Zr2MnPt9 in P4/mmm, #123 was studied in HISS, where its calculated bandgap equals 0.00 eV.

Li6UO6 in R-3m, #166 (ε_[1-100] = +1%, uniaxial) was studied in HSE06 hybrid DFT, where its calculated bandgap equals 4.05 eV.

Ni2Ag2In5Bi in P3m1, #156 ((0001) biaxial strain, ε = +1.5%) was studied in HSE06 hybrid DFT, where its calculated bandgap equals 0.00 eV.

Within HSE06 hybrid DFT, LaNiO3 in R-3c (-1.2% uniaxial strain along [1-100]) is found to have a calculated bandgap of 0.00 eV. When unstrained LaNiO3 (R-3c) is measured, the band gap is 0 eV (a metal, no gap).

Within HSE06 hybrid DFT, Li2PdAl in F-43m, #216 is found to have a calculated bandgap of 0.00 eV.

Within HSEsol, MoWC2 in P-6m2, #187 (lattice fixed to that of NbMoC2) is found to have a calculated bandgap of 0.00 eV. Measurements on unstrained MoWC2 (hexagonal, P-6m2) find a band gap of 0 eV (a metal, no gap).

W2IrRh3Al2 in Cmcm, #63 was studied in r2SCAN meta-GGA, where its calculated bandgap equals 0.00 eV.

Within r2SCAN meta-GGA, VMo2NbO8 in P2/m, #10 is found to have a calculated bandgap of 0.00 eV.

Hf3Pd2Al3 in P-62m, #189 (-3% uniaxial deformation along [1-100], cell otherwise fixed) was studied in HSE06 hybrid DFT, where its calculated bandgap equals 0.00 eV.

Within HSE06 hybrid DFT, SrB6 in Pm-3m, #221 is found to have a calculated bandgap of 0.43 eV. In the lab, SrB6 (Pm-3m) shows a band gap of 1.15 eV (cubic hexaboride, single crystal, ARPES).

MnGe7SeTe7 in Cm, #8 was studied in PBEsol0, where its calculated bandgap equals 1.31 eV.

In7AlSb8 in Amm2, #38 was studied in HSE06 hybrid DFT, where its calculated bandgap equals 0.50 eV.